Calculated properties

We ran DFT-r2SCAN on CuPd2O5 (C2/c) and found that its effective mass of holes in the b direction is 1.8 m_0, its valence-band hole effective mass at an angle of 3° to c is 2.5 m_0 and its m_h at 3° to the (100) plane normal is 20 m_0.

When ZrNb2N (P4/nmm) is calculated with DFT-r2SCAN, the calculated band gap is 0.0 eV.

We ran DFT-r2SCAN on SrSbO2Br (Cmcm) and found that its EFG V_zz (Sr) is 2.18 ×10²¹ V/m², its EFG asymmetry parameter η at the Sr site is 0.29, its Sr quadrupolar coupling magnitude is 16.1 MHz, its Sr NQR frequency ν_NQR (highest line) is 2.66 MHz, its EFG V_zz (Sb) is -28.4 ×10²¹ V/m² and its EFG asymmetry parameter η at the Sb site is 0.23.

We ran DFT-r2SCAN on Nb6C5 (P3_112) and found that its occupation n_4d per Nb atom is 4.0, its occupation n_2p per C atom is 3.2 and its mean energy of the filled carbon 2p states measured from the Fermi level is -4.72 eV.

We ran DFT-r2SCAN on Hf3Au4Si2 (P-62m) and found that its ε_1 at 633 nm is 11 and its imaginary part of the dielectric function at 633 nm is 18.

When Ti2Al (Pnma) is calculated with DFT-r2SCAN, the formation energy per atom is -0.3 eV atom⁻¹.

When PbIn2I2Br2 (C2/m) is calculated with r²SCAN+rVV10, the closest Pb–Br contact distance is 3.03 Å, the closest Pb–I contact distance is 3.21 Å and the closest In–I contact distance is 3.28 Å.

When Zr6Co5Cu (Immm) is calculated with r²SCAN+SOC, the magnetic anisotropy constant K is 0.015 MJ/m³, the MCA energy is 0.0037 meV per magnetic atom and the spin magnetization is 0.25 T.

We ran DFT-HSE06 on Rb2AgYbCl6 (Fm-3m) and found that its calculated E_g^dir is 2.55 eV.

Experiment gives FeZn13 (C2/m) a volume of 14.66 Å³/atom (293 K, diffraction). We ran DFT-r2SCAN on zeta phase FeZn13 and found that its average volume per atom is 14 Å^3/atom.

When La2IBr5 (Pm) is calculated with r²SCAN+SOC, the r2SCAN E_g w/ SOC is 3.04 eV.

When ScNi3As2 (C2/m) is calculated with DFT-r2SCAN, the occupation n_4p per As atom is 3.9 and the mean energy of the filled arsenic 4p states measured from the Fermi level is -4.97 eV.

When C14H10FN3O (P-1) is calculated with r²SCAN+rVV10 shifted to the HSE06 gap, the long-wavelength limit of the optical refractive index n_∞ is 1.98, the optical permittivity ε_opt is 3.91, the 589 nm refractive index is 2.24, the Δn(λ → ∞) is 0.885, the birefringence at a wavelength of 589 nm is 1.401 and the direct absorption edge (α = 1 μm⁻¹) is 2.50 eV.

We ran DFT-r2SCAN on Y2Rh5InSi2 (P4/mbm) and found that its EFG V_zz (Y) is -5.74 ×10²¹ V/m², its EFG asymmetry parameter η at the Y site is 0.76, its EFG V_zz (In) is 4.35 ×10²¹ V/m², its EFG asymmetry parameter η at the In site is 0.00, its In quadrupolar coupling magnitude is 81.2 MHz and its In NQR frequency ν_NQR (highest line) is 13.5 MHz.

When CsTlI4 (P21/c) is calculated with r²SCAN+rVV10, the calculated minimum direct band gap with spin-orbit coupling is 1.33 eV.

We ran r²SCAN+rVV10 on ZnGe2F6 (C2/c) and found that its Ge quadrupolar coupling magnitude is 100 MHz and its Ge NQR frequency ν_NQR (highest line) is 16.5 MHz.